With r2SCANh, we obtain for Ca2MoO5 (space group C2) a computed band-gap energy of 4.22 eV.

With HSE06, we obtain for CsHg2Br4 (space group P-1) a computed band-gap energy of 3.01 eV.

With r2SCAN, we obtain for YAlGeO5 (space group Pbam) a computed band-gap energy of 4.83 eV.

Calculations on Zr3SiO8 (space group P-43m) with DD-r2SCANH with spin-orbit coupling yield a computed band-gap energy of 6.38 eV.

Calculations on IrSbSe4 (space group P21/c) with r2SCAN+rVV10 yield a computed band-gap energy of 0.76 eV.

With HSE06, we obtain for Mg2TiO2(BO3) (space group Pbam) a computed band-gap energy of 2.76 eV.

With HSE06, we obtain for Ba3InAs3 (space group Pnma) a computed band-gap energy of 1.05 eV.

Calculations on Zr3Tc2Zn (space group P-3m1) with r2SCAN yield a computed band-gap energy of 0.00 eV.

With HSE06, we obtain for Cu4HfSe4 (space group I-42m) a computed band-gap energy of 2.44 eV.

With HSE06+D3, we obtain for Bi3B5O12 (space group Pnma) a computed band-gap energy of 4.80 eV.

Calculations on Bi2Sn3Te2S4 (space group R-3m) with HSE06 yield a computed band-gap energy of 0.26 eV.

Calculations on BiS2 (space group C2/m) with HSE06 yield a computed band-gap energy of 1.65 eV. As measured, BiS2 (C2/m) has a band gap of 1.1 eV (monoclinic high-pressure phase, powder, UV-Vis-NIR spectroscopy).

With r2SCAN+rVV10, we obtain for Zr2ZnAl3 (space group R-3m) a computed band-gap energy of 0.00 eV.

Calculations on BiCuPdS3 (space group P212121) with HSE06 yield a computed band-gap energy of 1.33 eV.

With r2SCAN+rVV10, we obtain for maslovite (BiPtTe) a computed band-gap energy of 0.00 eV. Experimentally, BiPtTe (pyrite type) has a band gap of 0 eV (a metal, no gap).

Calculations on Ca6TiO8 (space group Fm-3m) with HSE06 yield a computed band-gap energy of 5.21 eV.